Simulation summary

crystal  space group  system  method  remark  result  observed
trigonal TiSiC2  #156  -  DFT-LDA  doubtful: it includes the strain energy of another functional's geometry  heat of formation 0.31 eV atom⁻¹  -
rhombohedral ScIn2GaO6  #146  (0001) plane strained biaxially by -2%  DFT (PBE)  -  relative change in the (0001) interplanar spacing 1.898 %  -
trigonal Zn2NCl  #156  +3% (0001) biaxial strain, out-of-plane dimension fixed  hybrid DFT (HSE06)  -  calculated direct gap Eg,dir 1.163 eV  unstrained Zn2NCl (Pna21): band gap = 3.21 eV
tetragonal SrPd2As2  #123  -  PET-OMat-S (machine-learned potential)  -  lowest zone-center optical phonon frequency (negative if imaginary) 93.13 cm-1  -
cubic K2TaSbO6  #225  -  DFT (r2SCAN)  -  heat of formation -2.34 eV atom⁻¹  -
HfZrS4  P-3m1  -  MACE-MPA-0+D3(BJ) (machine-learned potential)  -  V/N 21.8 A^3/atom  -
rhombohedral PbCdS2  #160  at a pressure of 2 GPa  DFT (PBE)  -  V/N 29.2 A^3/atom  -
YAu2Tl  Fm-3m  at 0.5 GPa  DFT (PBEsol)  -  V/N 20.9 A^3/atom  -
InGaNSb  P3m1  +3% biaxial strain in the (0001) plane  DFT (PBEsol)  -  V/N 22.3 A^3/atom  -
orthorhombic Tl2NCl  #31  -  rev-vdW-DF2  -  V/N 24.0 A^3/atom  -
MoSi2-type Hf2Cu  I4/mmm  -  PET-OMat-S (machine-learned potential)  -  lowest zone-center optical phonon frequency (negative if imaginary) 121.4 cm-1  -
orthorhombic CoCu3Al3  #44  (100) plane strained biaxially by +0.75%  DFT (PBEsol)  -  density of states within about 0.2 eV of the Fermi energy 0.389 states/eV per atom; strain energy per atom 0.565 meV atom⁻¹  -